{"compound": "rutile O2Ti(110)", "space_group": "P4_2/mnm, No. 136", "system": "6.5 Å film", "measured": "ionisation energy 8.2 eV ((110) face)", "method": "PBE+U", "ionisation energy [eV]": 7.32}
{"compound": "monoclinic Br4PbSn", "space_group": "C2/m, No. 12", "system": "2D form, 2 layers", "method": "rev-vdW-DF2", "ionisation energy [eV]": 6.65}